Pr5C2Cl9 (P-1): theory against experiment

Volume
- calculated, r2SCAN+rVV10: 23.78 Å³/atom
- calculated, DFT (r2SCAN): 24.41 Å³/atom
- experiment: 23.61 Å³/atom (diffraction)